rigid-ion Morse (force field) predicts that MgZnO2 (Cm) (-0.5% biaxial strain in the (010) plane) has a volume of 12 Å³/atom. As measured, unstrained Mg3B2O6 (Pnnm) has a volume of 9.29 Å³/atom (diffraction). PBEsol predicts that Mg3B2O6 (Pnnm) (-1.5% biaxial strain in the (010) plane) has a volume of 9 Å³/atom.